Simulation summary

Formula, Space group, System, Functional, Remark, Result, measured
VTa₃O₁₀, #6, -, GGA-PBE, -, volume 13.7 Å³ per atom, -
MoCo₆Sr₄O₁₆, #42, -, PBE+U, -, volume 17.3 Å³ per atom, -
GeSi2O6, C222, +0.5% biaxial strain in the (001) plane, rigid-ion Morse (force field), -, volume 14.9 Å³ per atom, -
Mg2Zn3O5, Cm, -, rigid-ion Morse (force field), without LO-TO splitting, top optical phonon 656 cm⁻¹, -
Fe2RhCo, Cmmm, +0.5% biaxial strain in the (100) plane, GGA-PBEsol, -, volume 12.0 Å³ per atom, -
NbTaCN, #174, -0.75% biaxial strain in the (11-20) plane, MACE-MPA-0 (machine-learned potential), -, "energy relative to the unstrained cell 1.553 meV/atom; mean in-plane stress, positive in tension -2.837 GPa", -
Al₂GaYN₄, #25, -, GGA-PBEsol, -, volume 10.3 Å³ per atom, -
HfSn₂Mg₂O₈, #12, -, GGA-PBE, -, mean electron mass 0.35 electron masses, -
Zn₂CdMgO₄, #25, -, DFT-LDA, -, energy of formation -1.89 eV per atom, -
B1 aluminium arsenide, -, -, GFN1-xTB (tight binding), without LO-TO splitting, top optical phonon 229 cm⁻¹, "AlAs (zinc blende, F-43m): highest zone-centre phonon 363 cm⁻¹ (Raman)"
Ta₅CAs₄, #166, at 3 GPa, GGA-PBE, -, volume 16.2 Å³ per atom, -
SrZnSi2O6, C2/c, -, GGA-PBEsol, -, mean distance from the Sr site to its 8 nearest neighbours 2.598 Å, -
SnHg3Se2Te2, C2/m, -, GGA-PBE, -, density of states within about 0.2 eV of the Fermi level 0.254 states/eV per atom, -
Mo₂Ti₅C₃N₄, #8, -1.5% biaxial strain in the (001) plane, GGA-PBEsol, -, lattice constant a 12.91 Å; lattice constant b 2.958 Å; lattice constant c 7.459 Å; density 6.559 g/cm³; mean distance to the nearest neighbour 2.082 Å; shortest distance from Ti to its first shell of neighbours 2.067 Å, -
divanadium hydride (V₂H), #21, -1.6% biaxial strain in the (100) plane, PET-MAD-S 1.6 (machine-learned potential), -, volume 9.6 Å³ per atom, -
fcc Ir, Fm-3m, -, GGA-PBE, -, elastic constant C44 266.6 GPa; Poisson's ratio (Hill average) 0.233; longitudinal speed of sound in a polycrystal 5.463 km/s; transverse speed of sound in a polycrystal 3.222 km/s; elastic Debye temperature 436.8 K, "C44 256 GPa (fcc, 298 K), Poisson's ratio 0.26, longitudinal speed of sound 5.38 km/s (298 K), transverse speed of sound 3.05 km/s (fcc), Debye temperature 425 K (A1)"
cuprite dicopper oxide, -, -, GGA-PBE, -, volume 13.2 Å³ per atom, volume 12.96 Å³/atom (diffraction)
Cd₂SSe, #156, +0.75% uniaxial strain along [0001], HSE06@PBE, -, computed band gap 1.44 eV, -
W2S3Se, Pmm2, -, PET-OMat-S+D3(BJ) (machine-learned potential), -, energy of formation -0.85 eV per atom, -
ScSbTe₃, -, freestanding sheet, r2SCAN meta-GGA, doubtful, ionization potential 4.70 eV, -
Mo₅W₃N₈, #12, -1% uniaxial strain along [001], r2SCAN meta-GGA, -, lattice constant c 9.774 Å, -
MoTi₃Si₈, #21, -, GGA-PBEsol, -, density 4.703 g/cm³; mean distance to the nearest neighbour 2.513 Å; lattice constant a 8.156 Å; lattice constant b 8.511 Å; lattice constant c 4.722 Å; mean distance from the Mo site to its 10 nearest neighbours 2.656 Å, -
zirconium monosilicide (ZrSi), #194, -1.6% biaxial strain in the (0001) plane, GGA-PBEsol, -, volume 19.7 Å³ per atom, unstrained ZrSi (Cmcm): volume 17.49 Å³/atom (diffraction)
PtH₄, #109, +1% biaxial strain in the (001) plane, HSE06@PBE, -, computed smallest direct gap 3.643 eV, -
Mo₅Ti₃, #12, -, DFT-LDA, -, density of states within about 0.2 eV of the Fermi level 0.980 states/eV per atom, -
In₂SbAs, #8, R3m order, GGA-PBEsol, -, lattice constant a 7.723 Å; lattice constant b 13.38 Å; lattice constant c 7.737 Å; density 5.635 g/cm³; mean distance to the nearest neighbour 2.685 Å, -
potassium metal (K), #229, -, r2SCAN+D3(BJ)+SOC, -, elastic constant C44 2.73 GPa; Poisson's ratio (Hill average) 0.332, "C44 1.88 GPa (single crystal, 298 K, adiabatic), Poisson's ratio 0.35 (bcc)"
HfNbTi2O8, Cmm2, -, MACE-MPA-0 (machine-learned potential), without LO-TO splitting, top optical phonon 684 cm⁻¹, -
MgPbS₂, #160, at 1.5 GPa, DFT-LDA, -, volume 26.6 Å³ per atom, -
tungsten trisulphide (WS₃), #221, -, GGA-PBE, -, volume 25.7 Å³ per atom, -
Mo₅W, #123, -1.6% uniaxial strain along [001], GGA-PBE, -, density of states within about 0.2 eV of the Fermi level 0.559 states/eV per atom, -
GeSn₇, #215, -, optB88-vdW, -, volume 34.9 Å³ per atom, -